First-principles data

| Crystal | Space group | Theory | Remark | Result | experimental value |
|---|---|---|---|---|---|
| ζ-Nb2O5 | - | r²SCANh | - | volume 12.0 Å³ per atom | volume 11.91 Å³/atom (diffraction) |
| Mg2TeSe | R3m | r2SCAN | - | κL along the highest-κ direction at 300 K (r2SCAN, BTE) 14.13 W m-1 K-1 | - |
| KLaTe2 | R-3m, no. 166 | r2SCAN | - | modulus of rigidity (G) 16 GPa; E-modulus 40 GPa | - |
| MnTiSe4 | P2/m, no. 10 | r2SCAN | the magnetic order is undecided | maximum local magnetic moment 3.26 μ_B; magnetisation μ0M 0.26 T; magnitude of the spin polarisation P at the Fermi energy 77 %; energy change from FM to the most stable non-FM ordering 2 meV per magnetic atom | - |